{"formula": "CrO3", "sg": "Ama2", "case": "-1.5% uniaxial strain along [001]", "xc": "PBE+D3(BJ)", "remark": "without LO-TO splitting", "top optical phonon [cm⁻¹]": 1049}
{"formula": "WS3", "sg": "Pm-3m", "case": "+1.2% biaxial strain in the (111) plane", "xc": "GFN1-xTB (tight binding)", "remark": "without LO-TO splitting", "top optical phonon [cm⁻¹]": 417}
{"formula": "NaLaZr2O6", "sg": "Imm2", "case": "-1% uniaxial strain along [010]", "xc": "DFT (PBEsol)", "remark": "without LO-TO splitting", "top optical phonon [cm⁻¹]": 784}
{"formula": "Ag5CuGe2", "sg": "Pmm2", "xc": "MACE-MPA-0 (machine-learned potential)", "remark": "without LO-TO splitting", "top optical phonon [cm⁻¹]": 157}
{"formula": "TiSe2", "case": "sheet", "xc": "r2SCAN+D3(BJ)", "remark": "without LO-TO splitting", "top optical phonon [cm⁻¹]": 314}
{"formula": "Pb2ZrSnO6", "sg": "No. 25", "xc": "SevenNet-0 (machine-learned potential)", "remark": "without LO-TO splitting", "top optical phonon [cm⁻¹]": 677}
{"formula": "CuAu-ordered Ga0.5Al0.5N", "xc": "DFT (PBE)", "remark": "without LO-TO splitting", "top optical phonon [cm⁻¹]": 671}
{"formula": "ordered Si0.5Ge0.5", "sg": "No. 51", "case": "at 6 GPa", "lab value": "Si0.5Ge0.5 (diamond-type random alloy, Fd-3m): highest zone-centre phonon = 490 cm⁻¹ (film, 300 K, Raman scattering)", "xc": "DFT (PBEsol)", "remark": "without LO-TO splitting", "top optical phonon [cm⁻¹]": 519}